Computed values

magnesium chloride (Pnnm) by DFT (LDA) -> V/N 20.5 Å³ per atom [lab value: MgCl2 (P-3m1): volume = 22.68 Å³/atom (diffraction)]
perovskite potassium magnesium fluoride, +3% axial strain in the [110] direction by PBE+D4 -> V/N 13.6 Å³ per atom [lab value: unstrained KMgF3 (Pm-3m): volume = 12.67 Å³/atom (diffraction)]
HfO$_3$Zn (R3c) by optB88-vdW -> directionally averaged hole effective mass (harmonic mean) 2.442 mₑ
Ba$_2$S$_6$TiZr (P$\bar{3}$m1), -2.4% isotropic strain within the (11$\bar{2}$0) plane by PET-OMat-S (machine-learned potential) -> V/N 24.1 Å³ per atom
TiVO4 (I-4m2), +1% uniaxial strain along [001], other dimensions held by DFT-PBE -> average nearest-neighbor distance 1.932 Å, minimum distance from V to its nearest neighbors 1.924 Å, longest V bond length in the first coordination shell 1.959 Å
AlC$_4$Hf$_2$Ti (Pmmm), -0.5% axial strain in the [100] direction by DFT (LDA) -> a 3.140 Å, cell parameter along the b axis 4.401 Å, cell parameter along the c axis 6.346 Å, calculated density 9.086 g cm⁻³, average nearest-neighbor distance 2.197 Å, minimum distance from Hf to its nearest neighbors 2.202 Å
ordered Cd$_{0.5}$Zn$_{0.5}$O (P3m1) by PET-MAD-S 1.6 (machine-learned potential) -> V/N 13.9 Å³ per atom
PtPd3SiGe3 (Pm) by DFT (LDA) -> DOS within ~0.2 eV of E$_F$ 0.243 states/eV per atom
ordered SnS$_{1.5}$Se$_{0.5}$ (P3m1), at a pressure of 1 GPa by PBE+D3(BJ) -> a 3.697 Å, cell parameter along the c axis 11.44 Å, calculated density 5.059 g cm⁻³, average nearest-neighbor distance 2.606 Å
LaKO2 (P63/mmc), at 1.5 GPa by SevenNet-0 (machine-learned potential) -> V/N 21.8 Å³ per atom [lab value: LaKO2 (R-3m) at ambient pressure: volume = 18.49 Å³/atom (diffraction)]
AlIn$_2$N$_5$Sc$_2$ (I4mm), +2.4% axial strain in the [001] direction by DFT-PBE -> V/N 11.8 Å³ per atom
AuBS$_2$ (I$\bar{4}$2d), in the unit cell of AgBS$_2$ by HSE06@PBE -> calculated band gap 2.26 eV
C$_2$CaO$_6$Zn (R$\bar{3}$) by DFT-PBEsol -> average electron effective mass 1.02 mₑ
KLaSn2O6 (P4/mmm), +1% biaxial strain in the (110) plane by r2SCAN+rVV10 -> calculated band gap 2.18 eV
HfZrO4 (P21/c), -1.5% biaxial strain in the (001) plane by DFT-PBEsol -> a 5.728 Å, cell parameter along the b axis 4.766 Å, cell parameter along the c axis 5.869 Å, calculated density 7.468 g cm⁻³, average nearest-neighbor distance 2.069 Å, minimum distance from Zr to its nearest neighbors 2.073 Å
AgI$_6$LuNa$_2$ (Fm$\bar{3}$m) by DFT-PBEsol (remark: without LO-TO splitting) -> highest phonon wavenumber at q = 0 (without LO–TO splitting) 147 cm-1
indium monosulfide (C2/m) by PBE+D3(BJ) -> G$_{Hill}$ 20.43 GPa, Young's modulus E in the Hill approximation 51.89 GPa, Poisson's ratio (Voigt–Reuss–Hill average) 0.270
O$_4$TeTi (Cmmm) by DFT-PBEsol -> calculated density 5.452 g cm⁻³, average nearest-neighbor distance 2.001 Å, a 6.798 Å, cell parameter along the b axis 6.810 Å, cell parameter along the c axis 3.151 Å, ⟨d$_{NN}$⟩ (Ti site, 6-fold coordination) 1.988 Å
AgCsO (Cmcm) by DFT-PBEsol -> average nearest-neighbor distance 2.340 Å, a 5.713 Å, cell parameter along the c axis 5.511 Å, ⟨d$_{NN}$⟩ (Ag site, 2-fold coordination) 2.035 Å
ordered CdTe$_{0.25}$Se$_{0.75}$ (P$\bar{4}$3m) by HSE06@PBE -> calculated band gap 1.28 eV
Pb3Si5C4Ge4 (Pm) by PET-OMat-S (machine-learned potential) -> V/N 18.1 Å³ per atom
BiSbSe$_3$, sheet, biaxial in-plane strain ε = +1% by PET-MAD-S 1.6 (machine-learned potential) -> elastic strain energy 1.336 meV/atom, avg. in-plane σ$_{2D}$ (tension > 0) 0.719 N/m
SrAuSi3 (I4mm), +1.5% biaxial strain in the (001) plane by DFT-PBEsol -> V/N 19.3 Å³ per atom
InTl$_5$Y$_2$ (I4/mmm) by DFT-PBE -> V/N 27.0 Å³ per atom